Computed values

Crystal & Space group & System & experiment & Functional & Remark & Result \\
\hline
Ga2Al2SiO8 & C2/m & - & - & r²SCAN+D3(BJ) & - & formation energy -2.73 eV/atom \\
WTiS3Se & No. 156 & +1.5% (0001) biaxial strain & - & PBE+D3(BJ) & - & calculated band gap 0.00 eV \\
rhombohedral TiBaO3 & No. 160 & - & - & SCAN & - & hole mass (harmonic mean over directions) 1.570 m_e \\
Ni4PtFe5 & No. 123 & - & - & r²SCAN & - & density of states within about 0.2 eV of the Fermi level 0.654 states/eV per atom; spin polarisation near the Fermi level -55.18 %; largest spin moment on one atom 3.050 μB \\
GaIn2N3 & No. 156 & - & - & optB88-vdW & doubtful: it includes the strain energy of another functional's geometry & formation energy -0.13 eV/atom \\
ScCuOTe & Pmm2 & +3% biaxial strain in the (001) plane, other dimensions held & - & GGA-PBEsol & without LO-TO splitting & highest zone-center phonon 286 cm-1 \\
Al8AsPSb6 & Amm2 & +1.8% shear strain between [001] and [100] & - & LDA & - & electron effective mass 0.16 m_e \\
W2TaN3 & P-6m2 & - & - & SevenNet-0 (machine-learned potential) & - & lowest optical phonon at the zone centre (negative if imaginary) 27.20 cm⁻¹ \\
InGaN2 & P3m1 & - & - & GGA-PBEsol & - & electron effective mass 0.05 m_e \\
CaCu5-type YCu5 & P6/mmm & - & - & GGA-PBE & - & density of states at the Fermi level 0.551 states/eV per atom \\
Ga4In2P5As & No. 8 & -3.6% uniaxial deformation along [100] & - & PBE+D3(BJ) & doubtful & electron effective mass 0.11 m_e \\
Tl2TeCl6 & No. 225 & - & - & GW (G₀W₀@PBE) & - & calculated band gap 3.32 eV \\
YZnNa3Se4 & No. 215 & - & - & GGA-PBE & - & lowest optical phonon at the zone centre (negative if imaginary) 18.08 cm⁻¹ \\
CoPtSi2 & P4mm & - & - & LDA & doubtful & density of states within about 0.2 eV of the Fermi level 0.486 states/eV per atom \\
ZrHfCo4Si4 & No. 12 & +1.5% (100) biaxial strain & - & GGA-PBEsol & - & density of states within about 0.2 eV of the Fermi level 0.608 states/eV per atom \\
Ti3HfSi4 & No. 6 & +3% biaxial strain in (001), no Poisson relaxation & - & TPSS & - & density of states within about 0.2 eV of the Fermi level 0.318 states/eV per atom \\
body-centered cubic Mo & - & - & C44 110 GPa (single crystal, 293 K, ultrasonic), Poisson's ratio 0.307, longitudinal speed of sound 6.44 km/s (polycrystal), transverse speed of sound 3.35 km/s (polycrystal, 295 K), Debye temperature 474.2 K (from elastic constants, ultrasonic elastic constants at low temperature) & GGA-PBEsol & - & elastic constant C44 107.3 GPa; Poisson's ratio (Hill average) 0.304; longitudinal speed of sound in a polycrystal 6.541 km/s; transverse speed of sound in a polycrystal 3.469 km/s; elastic Debye temperature 464.7 K \\
delta′-NbN & No. 194 & +2% uniaxial deformation along [0001] & - & r²SCAN & - & density of states within about 0.2 eV of the Fermi level 0.181 states/eV per atom; mean Fermi velocity 3.894 10⁵ m/s; energy relative to the unstrained cell 7.819 meV/atom; uniaxial stress, positive in tension 11.67 GPa \\
NbC2 & No. 191 & - & - & GGA-PBEsol & - & volume 8.8 Å³/atom \\
Al2Ga2CdMgO8 & No. 44 & -2% uniaxial deformation along [100] & - & r²SCAN & - & electron effective mass 0.31 m_e \\
ScInN2 & No. 156 & under an applied pressure of 3 GPa & - & GGA-PBEsol & without LO-TO splitting & highest zone-center phonon 570 cm-1 \\
VLaS4 & No. 10 & - & - & PBE+D3(BJ) & - & density of states within about 0.2 eV of the Fermi level 0.670 states/eV per atom; spin polarisation near the Fermi level 88.33 %; largest spin moment on one atom 1.651 μB \\
Al2GaAsSb2 & No. 44 & under an applied pressure of 1.5 GPa & - & GGA-PBEsol & - & lowest optical phonon at the zone centre (negative if imaginary) 57.74 cm⁻¹ \\
Ruddlesden-Popper Ba2PbO4 & I4/mmm & - & a = 4.305, c = 13.273 Å (K2MgF4 type) & GGA-PBEsol & - & mean distance to the nearest neighbour 2.275 Å; lattice constant a 4.323 Å; lattice constant c 13.26 Å; mean distance from the Pb site to its 6 nearest neighbours 2.161 Å \\